formula & space group & case & measured & method & remark & result \\
\hline
rhombohedral ordered CdSe$_{0.5}$Te$_{0.5}$ & R3m & - & - & PET-OMat-S (machine-learned potential) & - & bulk modulus 39 GPa \\
monoclinic Mg$_4$EuSrSb$_4$ & P2/m & - & - & GGA-PBEsol & - & bulk modulus 42 GPa \\
tetragonal Ta$_2$ZrN$_3$ & I4/mmm & - & - & optB88-vdW & - & density of states within about 0.2 eV of the Fermi level 0.401 states/eV per atom \\
orthorhombic GeS$_2$ & - & - & GeS2 (P21/c): formation enthalpy = -125 kJ/mol (at 298 K, by fluorine bomb calorimetry) & PET-OMAD-S (machine-learned potential) & doubtful: it includes the strain energy of another functional's geometry & formation energy -0.3 eV/atom \\
rhombohedral Pb$_2$Si$_3$C$_3$Sn$_2$ & R3m & - & - & LDA & - & volume 18 Å³/atom \\
trigonal ordered WS$_{1.5}$Se$_{0.5}$ & P3m1 & under biaxial strain of +0.5% in the (0001) plane & - & PBE+D3(BJ) & - & volume 18 Å³/atom \\
HfTiGe2Si2 & C2 & -0.8% uniaxial strain along [001] & - & r²SCAN & - & density of states within about 0.2 eV of the Fermi level 0.319 states/eV per atom; energy relative to the unstrained cell 1.036 meV/atom; uniaxial stress, positive in tension -2.451 GPa \\
CdZnSSe & P3m1 & at 2 GPa & - & Stillinger-Weber (force field) & - & lowest optical phonon at the zone centre (negative if imaginary) 94.52 cm⁻¹ \\
cubic CuIn$_2$ & Fm$\bar{3}$m & uniaxial [001] strain of +1.6%, laterally clamped & - & GGA-PBEsol & - & lowest optical phonon at the zone centre (negative if imaginary) 114.8 cm⁻¹ \\
AlBi2FeO6 & R3, rhombohedral & +1.5% uniaxial strain along [0001] & - & WC & not the ground state & net magnetic moment 0.5 μB/atom \\
rhombohedral NbInCs$_4$Br$_{12}$ & R$\bar{3}$m & +1.6% strain applied along the [11$\bar{2}$0] axis & - & GGA-PBE & - & lattice constant c 39.10 Å; density 3.865 g/cm³; mean distance to the nearest neighbour 2.864 Å; shortest distance from Br to its first shell of neighbours 2.544 Å; longest distance from Br to its first shell of neighbours 2.737 Å; mean transverse strain -0.464 % \\
rhombohedral ordered Sn$_3$Sb$_{0.5}$As$_{1.5}$ & R$\bar{3}$m & - & - & PET-OMat-S (machine-learned potential) & - & volume 33 Å³/atom \\
tetragonal IrLaP & I4$_1$md & under biaxial strain of -0.75% in the (110) plane & - & PET-OMAD-S (machine-learned potential) & - & energy relative to the unstrained cell 0.986 meV/atom; mean in-plane stress, positive in tension -1.066 GPa \\
CrSBr & Pmmn & spins alternating (110) planes & - & LDA+U & doubtful: it includes the strain energy of another functional's geometry & energy relative to the ferromagnetic start 42.50 meV per Cr atom \\
Al4As3Sb & Pmm2 & -2.4% biaxial strain in the (100) plane & - & GFN1-xTB (tight binding) & - & lowest optical phonon at the zone centre (negative if imaginary) -36.03 cm⁻¹ \\
orthorhombic HgZn$_2$MgSe$_4$ & Pmm2 & under biaxial strain of +1% in the (001) plane & - & GGA-PBE & - & volume 26 Å³/atom \\
rhombohedral Sb$_2$Se$_3$ & - & - & Sb2Se3 (Pnma): bulk modulus = 30 GPa (powder, pressure-volume equation of state) & PET-OMAD-S+D3(BJ) (machine-learned potential) & - & bulk modulus 49 GPa \\
PbGeBr4 & C2/m & on the lattice of PbGeCl4 & - & WC & - & calculated smallest direct gap 2.241 eV \\
Sn2SiGeO8 & Pmmm & - & - & PBE+D3(BJ) & - & calculated band gap 1.1 eV \\
orthorhombic Zn$_2$BeSe$_3$ & Immm & - & - & GGA-PBE & doubtful & density of states within about 0.2 eV of the Fermi level 0.208 states/eV per atom \\
orthorhombic NiCoGeSi & Pmn2$_1$ & in the PdNiGeSi lattice & - & WC & - & calculated band gap 0.0 eV \\
hexagonal SnMgNa$_2$ & P6$_3$/mmc & - & a = 5.049, c = 10.095 Å (293 K, diffraction) & GGA-PBE & - & lattice constant a 5.074 Å; lattice constant c 10.10 Å; density 2.787 g/cm³; mean distance to the nearest neighbour 3.130 Å \\
monoclinic ordered Sc$_{0.625}$Al$_{0.375}$N & Pm & Pm configuration, 33% heteroatomic pairs & - & PBE+D2 & doubtful: it includes the strain energy of another functional's geometry & formation energy -1.7 eV/atom \\
trigonal SrLi$_2$SiO$_4$ & P3$_1$21 & - & - & PET-OMat-S+D3(BJ) (machine-learned potential) & - & volume 11 Å³/atom \\